Calculated properties

r2SCAN gives tetragonal DyNi2Sb2 in P4/nmm an atomic volume of 19 Å³/atom.
r2SCAN+rVV10 gives Cu3TaTe4 in P-43m an atomic volume of 26 Å³/atom.
HSE06 gives monoclinic Li2PdF4 in P2_1/c a calculated min. direct gap of 2.68 eV.
RPBE gives inverse Heusler Fe2CoGe(110) surface a H adsorption energy (RPBE) of -0.63 eV, a N adsorption energy (RPBE) of -0.51 eV and a DFT-RPBE ΔΔE_ads(H − N) of -0.12 eV.
r2SCAN predicts that the (110) surface of CaLuRh2 in Fm-3m has an E_surf of 1.3 J/m².
PBE gives CsCl-type LaTl in Pm-3m an atomic volume of 32 Å³/atom. In the lab, LaTl (Pm-3m) shows a volume of 30.49 Å³/atom (diffraction).
PBEsol gives cubic Mg4Rh4Ir3P6 in Pm-3n a net magnetic moment μ of 0.0 μB/atom.
r2SCAN+rVV10 gives monoclinic Tl2CdO2Cl4 in P2_1/m a net magnetic moment μ of 0.0 μB/atom.
VASP (PBE, initial state) gives a surface of H3C–Si–Si(NH)–CH3 dimers a Si 2p core-level shift of the right atom of 0.21 eV.
PBE gives trigonal La2ThN3(01-12) surface in P-3m1 a WF of 1.6 eV.
HSE06 gives rhombohedral K3Au3As2 in R-3m a calculated band-gap energy of 1.4 eV.
r2SCAN predicts that trigonal Si3BC3P in P3m1 has a ΔH_f of -0.3 eV per atom.
r2SCAN gives trigonal CuScS2 in P3m1 a crystallographic density D_x of 3.96 g/cc, a formation energy with respect to competing phases of -30 meV per atom and an E_coh of 4.95 eV per atom.
r2SCAN gives tetragonal LaCuSb2 in P4/nmm a crystallographic density D_x of 7.36 g/cc, an E_coh of 4.05 eV per atom and a density of states at the Fermi level of 0.32 per eV per atom.
r2SCAN gives monoclinic K2Na2WO5 in C2/c a crystallographic density D_x of 3.93 g/cc, a formation energy with respect to competing phases of 19 meV per atom and an E_coh of 4.74 eV per atom.
G0W0@r2SCAN, before the exciton predicts that triclinic Tl3GaS3 in P-1 has a calculated E_g (G0W0, no excitonic correction) of 2.05 eV.
r2SCAN gives ZnAl2Rh2O7 in P63mc a ΔH_f of -2.0 eV per atom.
r2SCANh predicts that cubic ZrIrCuSn in F-43m has a calculated band-gap energy of 0.8 eV.
r2SCAN gives rhombohedral SrPt3 in R-3m an atomic volume of 19 Å³/atom.
r2SCAN+rVV10 predicts that cubic LiRuGa2(110) surface in Fm-3m has an E_surf of 1.3 J/m².
r2SCAN gives Si: silicon with 1 As and 1 B added, and 1 Si removed, in charge state −1, structure 458d4e an E_rel (start = 0) of -1.04 eV.
r2SCAN gives tetragonal PbF4(001) surface in I4/mmm an ionization potential of 11.2 eV.
Our DFT code (r2SCAN) predicts that ZnTe with 10% CdTe, doped with 10^19.3 cm⁻³ As, grown at 1000 °C with anion share 0.2 has a log10 of the hole concentration in cm⁻³ of 19.30 and a compensating charge density (log10 of the value in cm⁻³) of 14.48.
r2SCAN predicts that ScTi10As12 in P31m has an atomic volume of 18 Å³/atom.
r2SCAN+U gives tetragonal Tl2MoO6 in I-42m a ΔH_f of -1.3 eV per atom.
r2SCAN predicts that cubic Hf2TcOs(110) surface in Fm-3m has a WF of 4.4 eV.
effective-mass theory with HSE06 parameters and dopant level, in ionisation statistics gives Cd-doped InP (1.2×10¹⁵ cm⁻³) under +0.52% strain a freeze-out temperature T_f of 77.1 K.
DD-RSH-CAM gives trigonal PbMgGe2Cl14 in P-31c (against: Si) a calculated band gap energy E_g from DD-RSH-CAM of 5.01 eV.
the study of doping limits (r2SCAN+rVV10, against HSE06's band edges) gives hexagonal Mg4TeS3 in P-6m2 a VBM-referenced Fermi energy at the hole-doping limit of -0.84 eV and an n-type doping limit below the conduction band minimum of 0.60 eV.
r2SCAN gives a neutral O vacancy in LiBiO3 in C2/m a change in total cell magnetization due to one vacancy of 0.00 Bohr magnetons.
r2SCAN gives trigonal Hf2NbN3 in P-3m1 a crystallographic density D_x of 12.02 g/cc, a formation energy with respect to competing phases of 84 meV per atom, an E_coh of 7.23 eV per atom and a density of states at the Fermi level of 0.32 per eV per atom.
a learned potential, which relaxed it where DFT didn't gives hexagonal KPtCu in P6_3/mmc a MLIP equilibrium volume V_0 of 23.96 Å³/atom, a ML-potential formation energy at its own relaxed geometry of 0.312 eV per atom and a ML-potential energy above competing phases at the potential's own optimised structure of 423 meV per atom.